- Mo<sub>2</sub>ReSSe<sub>5</sub> in Cm, at p = 8 GPa: r2SCAN+D3(BJ) volume 17.7 Å^3/atom
- TiPdHg<sub>2</sub> in P4/mmm: MS-PBEl (remark: not the ground state) volume 18.4 Å^3/atom
- NiO<sub>2</sub>F in C222<sub>1</sub>: r²SCAN volume 9.3 Å^3/atom
- ZrRuSi in P-62m, uniaxial strain ε = +3% along [11-20]: MACE-MPA-0 (machine-learned potential) volume 16.3 Å^3/atom [observed: unstrained ZrRuSi (P-62m): volume = 15.78 Å³/atom (diffraction)]
- Co4In3Ge in P4/mmm, at 10 GPa: GGA-PBEsol volume 13.1 Å^3/atom
- Ta3TiRh4Cu16 in P-43m, at 2 GPa: GGA-PBEsol volume 12.4 Å^3/atom
- Sr<sub>2</sub>MnZnO<sub>2</sub>SeS in P3m1: HSE volume 20.6 Å^3/atom
- Ba<sub>2</sub>PdNiSb<sub>2</sub> in P-6m2, (0001) plane strained biaxially by +2.4%: r²SCAN volume 30.2 Å^3/atom
- FeSi2 in Fm-3m: GGA-PBEsol volume 12.8 Å^3/atom [observed: FeSi2 (P4/mmm): volume = 12.47 Å³/atom (diffraction)]
- Ca4FeNi2C5 in C2/m, +1.5% biaxial strain in the (001) plane: HSE (remark: not the ground state; doubtful) volume 16.4 Å^3/atom
- ordered AlP<sub>0.25</sub>As<sub>0.75</sub> in Amm2: GFN1-xTB (tight binding) volume 21.5 Å^3/atom
- CsCl-type iron monoaluminide: r²SCAN volume 11.6 Å^3/atom [observed: volume = 12.32 Å³/atom (diffraction)]
- Cs2Ag3I2Br3 in C2/m: DFT-LDA volume 31.0 Å^3/atom
- Hf2CN4 in P-3m1, +3% biaxial strain in the (0001) plane: HSE volume 12.8 Å^3/atom
- AgNCO in P2<sub>1</sub>/m: r2SCAN+D3(BJ) volume 14.1 Å^3/atom [observed: volume = 14.89 Å³/atom (diffraction)]
- NaLi<sub>2</sub>AgI<sub>4</sub> in Aem2: PET-MAD-S 1.6+D3(BJ) (machine-learned potential) volume 34.6 Å^3/atom
- Ti<sub>2</sub>TaV<sub>3</sub>C<sub>4</sub> in P-3m1: HISS (remark: doubtful: the cell isn't fully relaxed) volume 11.5 Å^3/atom
- CoPtPd<sub>2</sub>Si<sub>5</sub> in P3m1, uniaxial strain ε = +1.5% along [0001]: PET-MAD-S 1.6 (machine-learned potential) volume 15.3 Å^3/atom
- Ga<sub>2</sub>AlN<sub>2</sub>P in P3m1, at p = 20 GPa: GGA-PBEsol volume 12.1 Å^3/atom
- Au<sub>2</sub>AsPO<sub>8</sub> in P-4: GGA-PBEsol volume 13.1 Å^3/atom
- Ti<sub>2</sub>Pt<sub>3</sub>Ni<sub>3</sub> in Pmmm, uniaxial strain ε = +1% along [010]: GGA-PBEsol volume 13.1 Å^3/atom
- CdAsI in P2<sub>1</sub>/m, (001) plane strained biaxially by +1.5%: DFT-LDA volume 31.2 Å^3/atom
- TiRh<sub>2</sub>Al<sub>5</sub> in Cm, uniaxial strain ε = -1.6% along [001]: r2SCAN+D3(BJ) volume 14.5 Å^3/atom
- Ga<sub>4</sub>Al<sub>3</sub>NAs<sub>6</sub> in R3m: GGA-PBEsol volume 21.0 Å^3/atom